## MnGeO2 in Cmc21, +1% biaxial strain in the (010) plane
LDA+U results
net magnetic moment μ: 0.00 μB per atom

## MoCo3 in P-6m2
r2SCAN+SOC results
net magnetic moment μ: 1.17 μB per atom

## tetragonal Fe4Ge2IrPd in P-4m2
HSE06 results
net magnetic moment μ: 1.51 μB per atom

## monoclinic Mo2Se6V in C2/m
rev-vdW-DF2 results
net magnetic moment μ: 0.04 μB per atom

## monoclinic InO6V2 in C2/m, +1.5% equibiaxial strain in (001)
PBEsol results
net magnetic moment μ: 0.11 μB per atom

## tetragonal CrO2S3Sb2 in I4/mmm, (110)-layered antiferromagnetic order
HISS results
net magnetic moment μ: 0.00 μB per atom

## ZrV2S4 in Cm, on the lattice of ZrV2Se4
PBEsol results
net magnetic moment μ: 0.04 μB per atom

## tetragonal Fe2V in I4/mmm
LDA results
net magnetic moment μ: 0.99 μB per atom

## trigonal Co4Fe3Si2 in P-3m1
HISS results
net magnetic moment μ: 1.59 μB per atom

## tetragonal Co8NbW3 in P-4m2
HSE06 results
net magnetic moment μ: 1.47 μB per atom

## cubic FeMnTi2 in Pm-3m
PBEsol results
net magnetic moment μ: 0.13 μB per atom

## cubic O7Ti2V2 in Fd-3m, same cell size and shape as Al2Ti2O7
r2SCAN results
net magnetic moment μ: 0.36 μB per atom

## monoclinic Co2Cu5Ni5 in C2/m, same cell size and shape as Co2Pt5Ni5
r2SCAN results
net magnetic moment μ: 0.60 μB per atom

## tetragonal BiMnRb in P4/nmm
PBEsol results
remark: not the ground state
net magnetic moment μ: 1.49 μB per atom

## tetragonal CrInRh2 in I4/mmm
PBEsol results
net magnetic moment μ: 0.00 μB per atom

## rhombohedral BaGaMnPd in R3m
r2SCAN+SOC results
net magnetic moment μ: 1.00 μB per atom

## trigonal CsI6MnSc in P312, +3% equibiaxial strain in (0001), other strain components zero
LDA results
net magnetic moment μ: 0.56 μB per atom

## PuS in Pm-3m
WC results
net magnetic moment μ: 2.92 μB per atom

## hexagonal CsEuTe2 in P6_3/mmc, +1.2% axial strain in the [0001] direction
r2SCAN results
net magnetic moment μ: 1.51 μB per atom

## Sc2CrNi9 in P4/mmm
PBEsol+SOC results
net magnetic moment μ: 0.07 μB per atom

## Ru6Cd5P in Immm
PBEsol results
net magnetic moment μ: 0.07 μB per atom

## quaternary Heusler CoFeGaMn in F-43m
r2SCAN results
net magnetic moment μ: 1.65 μB per atom
experimental value: saturation moment per atom 0.8 μB (5 K, SQUID magnetometry)

## CePt in Cmcm
AM05 results
net magnetic moment μ: 0.22 μB per atom

## triclinic C6H6Cl6FeO9Ru2 in P-1, pressure: 1.5 GPa
r2SCAN results
net magnetic moment μ: 0.13 μB per atom

## Sc4Ti2N in I4/mmm
PBEsol results
net magnetic moment μ: 0.45 μB per atom

## hexagonal Br3CoCs in P6_3/mmc
HSE06 results
net magnetic moment μ: 0.60 μB per atom

## L12 Co3Pt
r2SCAN results
net magnetic moment μ: 1.58 μB per atom

## hexagonal CoIn2Sn in P6_3/mmc
PBEsol+SOC results
net magnetic moment μ: 0.16 μB per atom

## trigonal Pt3Ti2W in P3m1, pressure: 9 GPa
r2SCAN results
net magnetic moment μ: 0.26 μB per atom

## cubic Au7Co in Fm-3m
LDA (VWN) results
remark: not the ground state
net magnetic moment μ: 0.21 μB per atom

## PtNi6Cu in P4/mmm
r2SCAN results
net magnetic moment μ: 0.59 μB per atom

## tetragonal CrPPt4Rh in P4/mmm
r2SCAN results
net magnetic moment μ: 0.39 μB per atom